When tetragonal MgN5Ti4 (space group I4/m, No. 87) is calculated with GGA-PBEsol, the resistivity ρ at 300 K is 21 μΩ·cm. We ran r²SCAN on hexagonal C2GeTi3 (space group P6_3/mmc, No. 194) and found that its resistivity ρ at 300 K is 17 μΩ·cm. In experiments on C2GeTi3 (P63/mmc), the resistivity is 26 μΩ cm (295 K). When orthorhombic BaGeNi (space group Pnma, No. 62) is calculated with GGA-PBEsol, the resistivity ρ at 300 K is 118 μΩ·cm. When purple plague (Al2Au) (space group Fm-3m, No. 225) is calculated with r²SCAN, the resistivity ρ at 300 K is 6 μΩ·cm. Experiment gives Al2Au (Fm-3m) a resistivity of 8 μΩ cm.